Simulation summary

With BEEF-vdW, we obtain for hexagonal Cs₂AgAuTe₂ (space group No. 187) (-1% [0001] uniaxial strain) a volume of 40 Å³ per atom.

Calculations on hexagonal TiClI₃ (space group No. 186) with rVV10 yield a calculated smallest direct gap of 1.584 eV.

With DFT-r2SCAN, we obtain for monoclinic HgPtCl₆ (space group No. 12) (-3% [001] uniaxial strain) a calculated smallest direct gap of 1.614 eV.

Calculations on orthorhombic BaSrMg₂SiGe (space group No. 44) with DFT-HSE06 yield a volume of 27 Å³ per atom.

With DFT-r2SCAN, we obtain for Hg4SnSe5 (space group I4/mmm) a density of 9.024 g/cm³, a mean distance to the nearest neighbour of 2.841 Å, a lattice constant a of 4.073 Å, a lattice constant c of 29.19 Å and a mean distance from the Hg site to its 6 nearest neighbours of 2.899 Å.

Calculations on orthorhombic SnSi₂ (space group No. 74) (-2.25% isotropic strain within the (001) plane) with DFT-r2SCAN yield a volume of 24 Å³ per atom.

Calculations on monoclinic CsKIn₂O₂ (space group No. 8) with DFT-r2SCAN (remark: without LO-TO splitting) yield a top optical phonon of 398 cm⁻¹.

With DFT-r2SCAN, we obtain for orthorhombic BaSrPt₂Ge₆ (space group No. 38) (uniaxially strained by -1.5% along [001], zero transverse strain) a density of states within about 0.2 eV of the Fermi level of 0.317 states/eV per atom.

With DFT-HSE06, we obtain for orthorhombic Hf₃TiO₈ (space group No. 71) (at the lattice parameters of Hf₃SiO₈) a calculated smallest direct gap of 4.522 eV.

Calculations on trigonal WMoAl₁₀ (space group No. 149) with SG4 yield a volume of 15 Å³ per atom.

Calculations on monoclinic In₂AlGaS₄ (space group No. 8) with r2SCAN+SOC yield a calculated band gap of 1.2 eV.

Calculations on Zr4Ti3NbGe4 (space group I-42m) with MACE-MPA-0 (machine-learned potential) yield a volume of 18 Å³ per atom.

With PET-OMat-S (machine-learned potential), we obtain for tetragonal Rh₂Ni₄AlGe₅ (space group No. 139) a lowest optical phonon at the zone centre (negative if imaginary) of 46.61 cm⁻¹.

With DFT-PBEsol, we obtain for hafnium indium carbide MAX phase (space group No. 194) (at p = 4 GPa) a calculated band gap of 0.0 eV. Experimentally, Hf2InC (211 MAX phase, P63/mmc) at ambient pressure has a band gap of 0 eV (a metal, no gap).

Calculations on rhombohedral CsAgBr₂ (space group No. 166) with DFT (LDA) yield a bulk modulus of 39 GPa.

Calculations on tetragonal ZrTiAg (space group No. 107) with PET-OMat-S (machine-learned potential) yield a shear modulus (Hill average) of 38.88 GPa, a Young's modulus (Hill average) of 103.2 GPa, an elastic constant C11 of 159.4 GPa, an elastic constant C12 of 41.95 GPa, an elastic constant C13 of 91.37 GPa and an elastic constant C33 of 133.3 GPa.

Calculations on alpha-silver gallium oxide (-1% [0001] uniaxial strain) with DFT-r2SCAN yield a lattice constant a of 2.998 Å, a lattice constant c of 18.45 Å, a density of 7.270 g/cm³, a mean distance to the nearest neighbour of 2.017 Å, a shortest distance from Ag to its first shell of neighbours of 2.081 Å and a longest distance from Ag to its first shell of neighbours of 2.081 Å. In experiments on unstrained AgGaO2 (3-layer polytype, R-3m), a = 2.989, c = 18.523 Å (powder XRD).

With DFT-PBEsol, we obtain for tetragonal ZrCuAg₂ (space group No. 139) a resistivity times mean free path, ρλ (mean over directions) of 12.51 10⁻¹⁶ Ω m², a resistivity times mean free path, ρλ (in the basal plane) of 10.43 10⁻¹⁶ Ω m², a resistivity times mean free path, ρλ (along c) of 20.81 10⁻¹⁶ Ω m², a Poisson's ratio (Hill average) of 0.387, a longitudinal speed of sound in a polycrystal of 4.351 km/s and a transverse speed of sound in a polycrystal of 1.870 km/s.

With LAK, we obtain for tetragonal Mn₃Ga a density of states within about 0.2 eV of the Fermi level of 0.695 states/eV per atom, a mean Fermi velocity of 2.598 10⁵ m/s, a spin polarisation near the Fermi level of -21.05 % and a largest spin moment on one atom of 3.815 μB. Measurements on Mn3Ga (I4/mmm) find an ordered moment of 3 μB (powder, for Mn, neutron diffraction).

With DFT-r2SCAN, we obtain for hexagonal VPdSi (space group No. 186) (at the lattice parameters of VCoSi) a calculated band gap of 0.0 eV.

Calculations on tetragonal Ga₂SbS₄ (space group No. 87) with DFT-PBEsol yield a volume of 22 Å³ per atom.

With DFT-PBEsol, we obtain for orthorhombic Ti₂Cr (space group No. 63) (+2.4% [010] uniaxial strain) a density of states within about 0.2 eV of the Fermi level of 1.528 states/eV per atom, an energy relative to the unstrained cell of 3.294 meV/atom and a uniaxial stress, positive in tension of 2.357 GPa.

With r2SCAN+rVV10+SOC, we obtain for monoclinic Na₂BiInS₄ (space group No. 10) a volume of 22 Å³ per atom.

With MACE-MPA-0 (machine-learned potential), we obtain for V2NbNi (space group P4/mmm) an elastic constant C44 of 31.07 GPa, a Poisson's ratio (Hill average) of 0.404, a longitudinal speed of sound in a polycrystal of 5.436 km/s, a transverse speed of sound in a polycrystal of 2.180 km/s and an elastic Debye temperature of 303.0 K.

Calculations on orthorhombic VW₂MoSi₈ (space group No. 65) with r2SCAN+SOC yield a volume of 13 Å³ per atom.

Calculations on CsRbMgSe2 (space group I-4m2) with r2SCAN+rVV10 yield a median energy of the optical transitions of 5.150 eV.

Calculations on rhombohedral GaAlO₃ (space group No. 155) with DFT-r2SCAN (remark: without LO-TO splitting) yield a top optical phonon of 727 cm⁻¹.

Calculations on tetragonal NaCuAl₂Se₄ (space group No. 82) with DFT-HSE06 yield a density of 3.913 g/cm³, a mean distance to the nearest neighbour of 2.456 Å, a lattice constant a of 5.992 Å, a lattice constant c of 10.79 Å and a mean distance from the Na site to its 4 nearest neighbours of 2.754 Å.

With DFT-r2SCAN, we obtain for tetragonal Cd₂HgS₂Te (space group No. 119) a mean electron mass of 0.07 electron masses.

Calculations on tetragonal Hf₃CB₂ (space group No. 139) with DFT-HSE06 yield a density of states within about 0.2 eV of the Fermi level of 0.351 states/eV per atom.

Calculations on SnSiGe2 (space group P3m1) (+3% biaxial strain in the (0001) plane, other dimensions held) with DFT-HSE06 yield a density of states within about 0.2 eV of the Fermi level of 0.025 states/eV per atom.

With EAM (force field), we obtain for trigonal CoNi₃Cu₂ (space group No. 156) (remark: without LO-TO splitting) a top optical phonon of 311 cm⁻¹.